Calculated properties

potassium praseodymium yttrium sulfide (K3Pr2YS6) (space group C2/m, #12) was studied in r²SCAN, where its cell volume per atom equals 27.3 A^3/atom.
Within rSCAN, scandium cobalt boride (ScCo3B) (space group Pm-3m, #221) is found to have a cell volume per atom of 11.3 A^3/atom.
As measured, CaO (Fm-3m) has a volume of 13.92 Å³/atom (298 K, diffraction). zinc blende CaO was studied in OFR2, where its cell volume per atom equals 17.5 A^3/atom.
Within GGA-PBEsol, Nb2Ta (space group C2/m) (+1% uniaxial strain along [100]) (remark: doubtful: it relaxed to a cell whose proportions differ from the given one's by over 8%) is found to have a cell volume per atom of 17.6 A^3/atom.
Within LAK, BrCIN2Sr2 (space group Cm, #8) is found to have a cell volume per atom of 26.2 A^3/atom.
Al2As3B (space group P3m1, #156) (-1% [0001] uniaxial strain) was studied in GGA-PBEsol, where its cell volume per atom equals 19.7 A^3/atom.
Within PET-MAD-S 1.6 (machine-learned potential), As2Hf2Se (space group P-3m1, #164) is found to have a cell volume per atom of 22.8 A^3/atom.
Within GGA-PBEsol, cadmium magnesium oxide (CdMg4O5) (space group I-4m2, #119) is found to have a cell volume per atom of 12.7 A^3/atom.
Within r²SCAN, AlGaLiNaS4 (space group I-4, #82) is found to have a cell volume per atom of 21.5 A^3/atom.
Ti4Ag intermetallic (space group I4/mmm, #139) was studied in EAM (force field), where its cell volume per atom equals 17.9 A^3/atom.
hafnium indium gallium carbide (Hf4InGaC2) (space group P-6m2, #187) was studied in HSE, where its cell volume per atom equals 17.0 A^3/atom.
Within PET-OMAD-S (machine-learned potential), rubidium sodium calcium fluoride (Rb2NaCaF6) (space group Fm-3m, #225) (external pressure of 9 GPa) is found to have a cell volume per atom of 14.7 A^3/atom.